Simulation summary

Calculations on a (010) slab of Ge2BiSbTe5 in Cm, monoclinic (6.2 Å thin film) with PBE yield a valence band maximum below the vacuum level of 4.6 eV. With PBE+D3(BJ), we obtain for a two-dimensional crystal of Janus PtSSe in P3m1, trigonal (1L) a cleavage energy of 0.6 J m⁻². Calculations on HfTa3Se7O in Pmm2, orthorhombic with LDA yield an electronic density of states near the Fermi level (within about 0.4 eV) of 0.430 states/eV per atom. With MACE-MPA-0 (machine-learned potential), we obtain for a neutral Al vacancy in In2AlSb3 in P3m1 (24-atom cell, from the pure elements) a formation enthalpy of 1.3 eV. With PBE+D3(BJ), we obtain for Bi2Sb6SeSTe10 in Pm, monoclinic a formation energy referenced to the Cm phases of BiSb3SeTe5 and BiSb3STe5 of 1.328 meV atom⁻¹. Calculations on a (110) slab of sphalerite (ZnS) (11.4 Å thin film) with PBE+D3(BJ) yield a valence band maximum below the vacuum level of 6.0 eV. When it is measured, the ionisation energy is 7.5 eV ((110) face, photoemission). Calculations on a neutral missing Cl atom (v_Cl) in elpasolite Cs2AgSbCl6 (30 atoms per supercell) with PBEsol yield a net magnetic moment of the simulation cell (spin only) of 1 Bohr magnetons and a largest local magnetic moment (spin contribution) of 0.280 Bohr magnetons. With r2SCAN, we obtain for BaSrHfTiO6 in P4/nmm, tetragonal an average volume per atom of 13 Å^3/atom. With r2SCAN, we obtain for Pb4CdTe5 in I4/m, tetragonal a computed smallest direct gap of 1.373 eV. With PBEsol, we obtain for Bi substituting for Si in Ge4Si in I-4m2 (1 in 6) a ΔE_sub of 1.2 eV. With PET-MAD-S 1.6 (machine-learned potential), we obtain for the (010) surface of TiIrSi2 in P21/m (6.0 Å film) a specific surface energy of 1.5 J m⁻². With PET-OMat-S (machine-learned potential), we obtain for TiCo in R-3m, rhombohedral an average volume per atom of 13 Å^3/atom.